DFT results

formula; symmetry; case; measured; method; remark; result
MoO₁₂Re₃; Pmmm; vanadium replacing rhenium (site 1 of 2), 1 in 6; -; r2SCAN; doubtful; energy of substitution -2.3 eV
(110) Ti₂W surface; I4/mmm; 9.0 Å film; -; r2SCAN; -; WF 4.6 eV
Ag₃Cu₂Sc; Imm2; -; -; PBEsol; doubtful: the cell and its end members may not have kept one structure; mixing energy relative to ScCu₅ and ScAg₅ in the F4̄3m structure -4.505 meV atom⁻¹
Mn₂Pd₃; I4/mmm; -; -; MACE-MPA-0 (machine-learned potential); not the ground state; bulk elastic modulus 145 GPa
Ca₃Ge₂In₃Pd; P6̄2m; -; -; PET-OMat-S (machine-learned potential); without LO-TO splitting; highest optical phonon frequency at Γ 197 cm⁻¹
Mn2CoBi3S6; C2/m; -; -; HSE06; doubtful; formation enthalpy -0.5 eV per atom
InPt₆Sc; P4/mmm; point defect Cd_In, 1 in 4; -; r2SCAN; -; energy of substitution 0.8 eV
CuFeBr3I; P1; Se substituting for Br (site 2 of 3), 1 in 12; -; BEEF-vdW; doubtful; calculated gap between the highest occupied and lowest unoccupied levels 0.000 eV
CuLi₂O₂; C2/m; point defect Mg_Li, 1 in 12; -; r2SCAN; -; "total spin moment per cell 5 μB; largest on-site spin moment 0.582 μB"
PdFe2Cu2Ni2; P-1; -; -; PBEsol; -; cell volume per atom 12 Å^3/atom
(001) CoIr₈Rh₂ surface; C2/m; 11.6 Å film; -; HSE06; -; magnetic moment per atom 0.5 μB per atom
BaFIrSb; P4/nmm; -; -; PBEsol; -; density of states within about 0.4 eV of the Fermi energy 0.407 states/eV per atom
reidite (O₄SiZr); -; point defect Mg_Zr, 1 in 8; undoped O4SiZr (I41/amd): band gap = 7.1 eV (estimate from synchrotron-excited luminescence spectra); r2SCAN+D3(BJ); -; "calculated widest DOS gap near the Fermi level EF 4.535 eV; calculated gap between the highest occupied and lowest unoccupied levels 0.000 eV"
(101̄0) Al₄MgSr surface; P6/mmm; 4.0 Å film; -; r2SCAN; doubtful; density of states within about 0.2 eV of the Fermi energy 0.375 states/eV per atom
AgAl2Cu2; P4/m; -; -; PBEsol; -; formation enthalpy -0.2 eV per atom
S₃Sn₂Te; P1; point defect V_Te⁰ (site 2 of 2), 24-atom cell; -; rVV10; -; density of states within about 0.4 eV of the Fermi energy 0.231 states/eV per atom